Calculated properties

According to HSE06, Cs2NaInI4 (P2/m, No. 10) has a calculated lowest direct band-gap energy E_dir of 3.614 eV.

According to PBEsol, NaC2S2 (C2/m, No. 12) has a calculated lowest direct band-gap energy E_dir of 1.247 eV.

According to PBE0, stannite copper cadmium tin sulfide (I-42m, No. 121) (under uniaxial strain of +2.4% in the [001] direction) has a calculated lowest direct band-gap energy E_dir of 1.879 eV, a strain energy per atom of 1.702 meV per atom and a uniaxial tensile stress (negative in compression) of 1.091 GPa. Experiment gives unstrained Cu2CdSnS4 (I-42m) a band gap of 1.38 eV.

At the r2SCAN50 level, GaAlB2N4 (R3m) (+2% biaxial strain in the (0001) plane) shows a calculated lowest direct band-gap energy E_dir of 8.108 eV.

At the HSE06 level, MgCaO2 (R-3m) (-2.4% biaxial strain in the (0001) plane, other dimensions held) shows a calculated lowest direct band-gap energy E_dir of 6.448 eV.

According to r2SCAN+SOC, Ag2ZnBr4 (I-4, No. 82) (same cell size and shape as Ag2ZnCl4) has a calculated lowest direct band-gap energy E_dir of 2.346 eV.

At the TASK level, GeSi2 (I41/amd) (at 1.5 GPa) shows a calculated lowest direct band-gap energy E_dir of 0.846 eV.

At the TASK level, SrZnO2 (Pnma) (at 8 GPa) shows a calculated lowest direct band-gap energy E_dir of 3.881 eV. When SrZnO2 (Pnma) is measured, the band gap is 3.95 eV (nanostructure, optical absorption edge).

At the HSE06 level, ordered Na1.5Li0.5Se (P-4m2, No. 115) shows a calculated lowest direct band-gap energy E_dir of 3.252 eV.

At the PBEsol level, BaMgS2O8 (R-3) (+2.4% biaxial strain in the (10-10) plane) shows a calculated lowest direct band-gap energy E_dir of 5.973 eV.

According to r2SCAN, Mg2Hg2SSe3 (P3m1) has a calculated lowest direct band-gap energy E_dir of 0.490 eV.

At the DD-r2SCANH level, hafnium germanate (HfGeO4) (Cmmm, No. 65) shows a calculated lowest direct band-gap energy E_dir of 4.207 eV.

According to HSE06, CsNaCdTe2 (I-4m2) has a calculated lowest direct band-gap energy E_dir of 1.966 eV.

At the LDA level, MgSc2SiN4 (I-42m) shows a calculated lowest direct band-gap energy E_dir of 2.908 eV.

At the HSE06+D3(BJ) level, ordered Al0.25In0.75S2 (Cm, No. 8) shows a calculated lowest direct band-gap energy E_dir of 1.936 eV.

According to evGW0@PBEsol, BaLa2O4 (Cmcm, No. 63) has a calculated lowest direct band-gap energy E_dir of 4.263 eV.

At the PBEsol level, scheelite yttrium niobate (under uniaxial strain of +0.75% in the [001] direction) shows a calculated lowest direct band-gap energy E_dir of 4.046 eV. In the lab, unstrained YNbO4 (C2/c) shows a band gap of 4.1 eV (powder, absorption edge and luminescence excitation).

At the r2SCAN0 level, rhombohedral ScCuO2 shows a calculated lowest direct band-gap energy E_dir of 4.706 eV. In experiments on ScCuO2 (R-3m), the optical gap is 3.88 eV (3-layer polytype, powder, UV-vis absorption spectra).

According to HSE06, ordered In0.6Ga0.4As (I-4m2, No. 119) (same cell size and shape as In3Ga2P5) has a calculated lowest direct band-gap energy E_dir of 1.251 eV.

According to LDA, γ-silicon nitride (Fd-3m, No. 227) has a calculated lowest direct band-gap energy E_dir of 3.373 eV. When it is measured, the band gap is 4.85 eV (powder, soft X-ray emission and absorption).

At the HSE06 level, SnGeSi2O8 (C2/m, No. 12) shows a calculated lowest direct band-gap energy E_dir of 4.642 eV.

At the DD-RSH-CAM level, perovskite potassium zinc fluoride shows a calculated lowest direct band-gap energy E_dir of 11.96 eV.

According to LDA, B1 strontium oxide has a calculated lowest direct band-gap energy E_dir of 3.123 eV. Measurements on it find a smallest direct gap of 5.79 eV (at X, at an unstated temperature, by optical measurements, on a single crystal).

At the HSEsol level, CsSrAs (P4/nmm, No. 129) shows a calculated lowest direct band-gap energy E_dir of 1.698 eV.

According to rev-vdW-DF2, antifluorite lithium telluride (Fm-3m, No. 225) (ε_biax = -1% in the (001) plane) has a calculated lowest direct band-gap energy E_dir of 2.881 eV.

At the HISS level, Cd6Zn2SSe7 (P3m1, No. 156) (ε_biax = +3% in the (0001) plane) shows a calculated lowest direct band-gap energy E_dir of 2.079 eV, a strain energy per atom of 14.05 meV per atom and an average of the two in-plane principal stresses (tension taken as positive) of 2.736 GPa.

According to HSE06, Sn2Cd2SSe3 (R3m, No. 160) has a calculated lowest direct band-gap energy E_dir of 0.615 eV and a hole conductivity effective mass (directional harmonic mean) of 0.354 mₑ.

At the MN15-L level, tialite (aluminum titanate) (under uniaxial strain of +2.4% in the [010] direction) shows a calculated lowest direct band-gap energy E_dir of 4.274 eV.

According to r2SCAN, In2S2Se (Cc, No. 9) has a calculated lowest direct band-gap energy E_dir of 1.461 eV.

According to HSE06+D3(BJ), TeSe2 (C2, No. 5) (under an applied pressure of 4 GPa) has a calculated lowest direct band-gap energy E_dir of 0.611 eV.

At the DD-RSH-CAM level, monoclinic AgCNS shows a calculated lowest direct band-gap energy E_dir of 4.845 eV.

At the HSE06 level, ZnIn4P4S (R3m, No. 160) shows a calculated lowest direct band-gap energy E_dir of 1.358 eV.